First-principles data

PET-OMat-S (machine-learned potential) predicts that neodymium hexaboride in Pm-3m, No. 221 (remark: not the ground state) has a volume of 10 Å³ per atom. As measured, it has a volume of 10.05 Å³/atom (diffraction). MACE-MPA-0 (machine-learned potential) gives β-silicon nitride in P6_3/m, No. 176 (biaxial ε_∥ = +1.5%, (11-20) plane) a volume of 11 Å³ per atom. When unstrained Si3N4 (P63/m) is measured, the volume is 10.39 Å³/atom (200 K, diffraction). DFT (PBEsol) predicts that titanium nitride (using the ZrN cell parameters) has a density of states within about 0.2 eV of the Fermi level of 0.578 states/eV per atom, a mean Fermi velocity of 5.535 10⁵ m/s, a shear modulus (Hill average) of 86.62 GPa, a Young's modulus (Hill average) of 195.6 GPa, an elastic constant C11 of 152.4 GPa and an elastic constant C12 of 55.48 GPa. Experimentally, unstrained TiN (cubic, Fm-3m) has a shear modulus of 192 GPa and a Young's modulus of 370 GPa. DFT-LDA predicts that HfSnS4 in R-3m, No. 166 has a density of states within about 0.2 eV of the Fermi level of 0.569 states/eV per atom.